[PBEsol0] Pb2HfTiN4 [Pmc2_1, no. 26], 2 + 2 superlattice: theoretical band gap E_g = 3.34 eV
[HSE06@PBE] Zn4S2SeTe [Pm, no. 6]: theoretical band gap E_g = 1.71 eV
[GW (G₀W₀@PBE)] InGaSe2 [Pmn21]: theoretical band gap E_g = 1.25 eV
[PBEsol] Sn2SSe [P3m1] (remark: doubtful): DOS within ~0.4 eV of E_F = 0.148 states/eV per atom
[vdW-DF-cx] HfCl4 [P2/c, no. 13]: volume = 26.9 Å³/atom; vs lab value: volume = 27.35 Å³/atom (diffraction)
[rev-vdW-DF2] GeSb2Se4, sheet, two layers, parallel, Se over Se: a-axis length = 3.991 Å, mean NN distance = 2.786 Å, thickness t measured between outermost atomic centres = 24.61 Å, vertical separation of the two layer centers = 14.10 Å
[GFN1-xTB (tight binding)] MoWSSe3 [P3m1, no. 156], 2 + 2 superlattice: direction-averaged hole mass m_h (harmonic mean) = 0.766 m₀
[LDA] TiMoC [P3m1, no. 156]: volume = 12.1 Å³/atom
[optB88-vdW] Ga2SeS, sheet (remark: doubtful): ionisation energy = 6.44 eV
[PET-MAD-S 1.6 (machine-learned potential)] AlGaP2 [P-4m2, no. 115], 3 + 3 superlattice: volume = 20.4 Å³/atom
[HSE06@PBE] BiSbSeTe2, sheet, two layers, turned 180°, Te over Se: theoretical min. direct gap = 0.826 eV
[GFN1-xTB (tight binding)] Si4C2SnGe [Pm], 1 + 1 superlattice: volume = 17.3 Å³/atom